GGA-PBE predicts that MgZn2O3 (space group P3m1) has a calculated band gap of 1.24 eV. Experiment gives MgZn2O3 (alloy, P63mc) a band gap of 3.99 eV (film, optical transmission).
SevenNet-0 (machine-learned potential) gives hafnium zirconium carbide (HfZr3C4) (space group Pm-3m) (-1% uniaxial strain along [111]) an energy relative to the unstrained cell of 1.290 meV/atom and a uniaxial stress, positive in tension of -3.159 GPa.
DFT-LDA predicts that CsCl-type CoFe has a magnetic moment of 2.16 μB per atom. When it is measured, the saturation moment per atom is 2.4 μB (nearly complete atomic order).
GGA-PBEsol predicts that SnGeTe2 (space group Cm) (+0.75% biaxial strain in the (001) plane) has a lattice constant a of 7.557 Å, a lattice constant b of 4.325 Å, a lattice constant c of 7.435 Å, a density of 6.481 g/cm³, a mean distance to the nearest neighbour of 2.904 Å and a shortest distance from Te to its first shell of neighbours of 2.847 Å.
GGA-PBE gives zincblende BP (space group F-43m) (+1.5% uniaxial strain along [111]) a lattice constant a of 4.568 Å, a density of 2.913 g/cm³, a mean distance to the nearest neighbour of 1.973 Å, a shortest distance from B to its first shell of neighbours of 1.973 Å, a longest distance from B to its first shell of neighbours of 1.993 Å and a mean transverse strain of -0.122 %. Experimentally, unstrained BP (cubic, F-43m) has a density of 2.9 g/cm³ (298 K). Experimentally, unstrained BP (zincblende, F-43m) has a = 4.538 Å (298 K).
r²SCAN gives cadmium aluminum thallium telluride (CdAlTlTe4) (space group I-4) (on the lattice of CdAlInTe4) a hole mass (harmonic mean over directions) of 0.297 m_e.
PET-OMat-S (machine-learned potential) gives zinc-blende CdTe (space group F-43m) a bulk modulus of 34 GPa. When CdTe (F-43m) is measured, the bulk modulus is 42.4 GPa.
rVV10 predicts that AlB2N3 (space group R32) has a calculated smallest direct gap of 2.217 eV.